intermetallic SrMg₂Sn₂ (space group I4/mmm) by DFT-r2SCAN -> average volume per atom 28.1 Å3/atom
ordered InAs₀.₅P₀.₅ (space group P4/mmm), (1+1) SL by MACE-MPA-0 (machine-learned potential) -> average volume per atom 22.2 Å3/atom
HgInGaS4 (space group P2), 2 + 2 superlattice by PET-OMat-S (machine-learned potential) -> average volume per atom 25.4 Å3/atom
LiBa₂CuO₄ (lithium barium copper oxide) (space group P4/mmm) by DFT-r2SCAN -> average volume per atom 15.2 Å3/atom
HfO₂ (hafnia) (space group Pmn2₁) by DFT-HSE06 -> average volume per atom 11.1 Å3/atom; vs experimental value: HfO2 (P21/c): volume = 11.53 Å³/atom (diffraction)
CsBiTe₂ (cesium bismuth telluride) (space group R3m) by PET-OMat-S (machine-learned potential) -> average volume per atom 42.2 Å3/atom
intermetallic WNi₃ (space group P4/mmm) by PET-OMat-S (machine-learned potential) -> average volume per atom 12.1 Å3/atom
intermetallic TiTcPdAl (space group F4̄3m) by DFT-r2SCAN -> average volume per atom 14.4 Å3/atom